Calculations on rhombohedral Ga5Al3Se12 in R3m with r2SCAN+rVV10 yield a formation enthalpy of -0.78 eV per atom.
Calculations on ZnAu2O2 in P41212 with DFT-r2SCAN yield a formation enthalpy of -0.57 eV per atom.
With DFT-HSE06, we obtain for Cs5CuNi2Al2O10 in P1 a formation enthalpy of -1.70 eV per atom.
Calculations on beta-MgAgSb in P4/nmm with DFT-r2SCAN yield a formation enthalpy of -0.24 eV per atom.
Calculations on orthorhombic YZn3 in Pnma with DFT-r2SCAN yield a formation enthalpy of -0.41 eV per atom. Experiment gives it a formation enthalpy of -158.2 kJ/mol (powder, 298 K, zinc vapour pressure by dew point).
With DFT-HSE06, we obtain for trigonal AgAlP2Se3S3 in P-3 a formation enthalpy of -0.45 eV per atom.
With DFT-r2SCAN, we obtain for cubic CoTiSe in F-43m (nonmagnetic calculation) a formation enthalpy of -0.43 eV per atom.
Calculations on hexagonal Na2SrCu3Sb3 in P6_3/mcm with r2SCAN+rVV10 yield a formation enthalpy of -0.39 eV per atom.
Calculations on SrGa2O4 in C2 with DFT-r2SCAN yield a formation enthalpy of -2.42 eV per atom.
Calculations on Mg3TiWN5 in Cm with DFT-r2SCAN yield a formation enthalpy of -1.15 eV per atom.
Calculations on tetragonal Sr2Nd4Y2Bi4O6Te in I4/mmm with DFT-r2SCAN yield a formation enthalpy of -2.54 eV per atom.
With DFT-PBEsol, we obtain for Ba7La6Mg16Au18Te13 in P4/mmm a formation enthalpy of -1.03 eV per atom.
Calculations on trigonal CaSc4B4ON2 in P-3m1 with DFT-r2SCAN yield a formation enthalpy of -1.61 eV per atom.
Calculations on monoclinic Ag6Sn3Ge3Si4P12 in Cm with r2SCAN+rVV10 yield a formation enthalpy of -0.13 eV per atom.
Calculations on hexagonal KBaBi in P6_3/mmc with DFT-r2SCAN yield a formation enthalpy of -0.93 eV per atom.
With DFT-r2SCAN, we obtain for monoclinic Sr4Mg8In3Ga3Al2N16 in Pm a formation enthalpy of -0.84 eV per atom.
With r2SCAN+rVV10, we obtain for B8AsP in R3m a formation enthalpy of -0.24 eV per atom.
With DFT-r2SCAN, we obtain for rhombohedral Cu2SnSe2Br2 in R-3m a formation enthalpy of -0.37 eV per atom.
Calculations on triclinic Zn16Zr15TiN32 in P1 with DFT-r2SCAN yield a formation enthalpy of -1.06 eV per atom.
Calculations on orthorhombic CuB6TeSe in Aea2 with DFT-r2SCAN yield a formation enthalpy of -0.16 eV per atom.
With r2SCAN+rVV10, we obtain for hexagonal Ac5Sn3O in P6_3/mcm a formation enthalpy of -1.32 eV per atom.
With DFT-r2SCAN, we obtain for tetragonal TbMoN3 in I4_1 a formation enthalpy of -1.09 eV per atom.
Calculations on rhombohedral Cu4CoTa3O12 in R3 with r2SCAN+U yield a formation enthalpy of -2.04 eV per atom.
With DFT-r2SCAN, we obtain for RbIr2B2 in I4/mmm a formation enthalpy of -0.32 eV per atom.
Calculations on monoclinic KNa8V3O3S9 in Cc with DFT-PBEsol yield a formation enthalpy of -1.37 eV per atom.
Calculations on triclinic strontium orthotellurate in P-1 with DFT-HSE06 yield a formation enthalpy of -2.36 eV per atom.
With DFT-r2SCAN, we obtain for monoclinic zinc diarsenide in C2/c a formation enthalpy of -0.20 eV per atom. Experimentally, ZnAs2 (P21/c) has a formation enthalpy of -73.61 kJ/mol (emf of a molten-salt cell).
With r2SCAN+rVV10, we obtain for monoclinic Ba2CdTe4 in Pc a formation enthalpy of -1.31 eV per atom.
With DFT-r2SCAN, we obtain for orthorhombic MoRe4B3 in Cmcm a formation enthalpy of -0.25 eV per atom.
Calculations on rhombohedral ZnAlAsSe in R3m with r2SCAN+rVV10 yield a formation enthalpy of -0.71 eV per atom.
With r2SCAN+rVV10, we obtain for rhombohedral NaIn2N2 in R-3m a formation enthalpy of -0.02 eV per atom.
With DFT-r2SCAN, we obtain for orthorhombic iridium monosilicide a formation enthalpy of -0.73 eV per atom. Experimentally, it has a formation enthalpy of -133.89 kJ/mol.